First-principles data

Compound & Space group & Case & measured & Functional & Remark & Result \\
\hline
PdAu4Sn & C2/m & +2.25% biaxial strain in the (010) plane & - & r2SCAN+SOC & - & density of states within about 0.2 eV of the Fermi level 0.331 states/eV per atom; energy relative to the unstrained cell 4.638 meV/atom; mean in-plane stress, positive in tension 1.673 GPa \\
orthorhombic W$_5$Pb & Cmmm & - & - & DFT (r2SCAN) & without LO-TO splitting & highest zone-center phonon 214 cm-1 \\
trigonal In$_3$NAs$_2$ & P3m1 & ε$_{biax}$ = -2% in the (10$\bar{1}$0) plane & - & DFT (PBEsol) & - & lowest optical phonon at the zone centre (negative if imaginary) 29.82 cm⁻¹ \\
hexagonal TiSe & P6$_3$/mmc & - & - & DFT (LDA) & without LO-TO splitting & highest zone-center phonon 281 cm-1 \\
monoclinic CdHg$_3$O$_4$ & Pm & ε$_{biax}$ = +1% in the (010) plane & - & PET-MAD-S 1.6+D3(BJ) (machine-learned potential) & - & volume 15 Å³/atom \\
trigonal SrCd$_2$P$_2$ & P$\bar{3}$m1 & same cell size and shape as CaCd$_2$P$_2$ & SrCd2P2 (P-3m1): band gap 1.29 eV (a direct gap, at 298 K, by photoluminescence, on a powder) & hybrid DFT (HSE06) & - & computed smallest direct gap 1.666 eV \\
rhombohedral Al$_2$PAs & R$\bar{3}$m & - & - & PET-OMat-S (machine-learned potential) & - & elastic constant C44 32.59 GPa; Poisson's ratio (Hill average) 0.256; Vickers hardness (empirical estimate) 5.789 GPa; longitudinal speed of sound in a polycrystal 6.363 km/s; transverse speed of sound in a polycrystal 3.643 km/s; elastic Debye temperature 423.9 K \\
cubic TiPtSi & F$\bar{4}$3m & ε$_{biax}$ = +1% in the (001) plane & - & DFT (PBEsol) & - & energy relative to the unstrained cell 2.138 meV/atom; mean in-plane stress, positive in tension 2.169 GPa \\
trigonal MgZr & P$\bar{3}$m1 & - & - & hybrid DFT (HSE06) & doubtful & mean Fermi velocity 3.704 10⁵ m/s \\
trigonal Eu$_3$Mg$_2$Cu$_2$P$_4$ & P$\bar{3}$m1 & same cell size and shape as Ba$_3$Mg$_2$Cu$_2$P$_4$ & - & DFT (r2SCAN) & without LO-TO splitting & highest zone-center phonon 302 cm-1 \\
orthorhombic Ba$_2$PtO$_4$ & Pbam & - & - & DFT (PBEsol) & - & transverse speed of sound in a polycrystal 2.022 km/s; elastic Debye temperature 269.8 K \\
Ti2As & P4/nmm & on the lattice of Sc2As & - & MACE-MPA-0 (machine-learned potential) & - & lowest optical phonon at the zone centre (negative if imaginary) 37.40 cm⁻¹ \\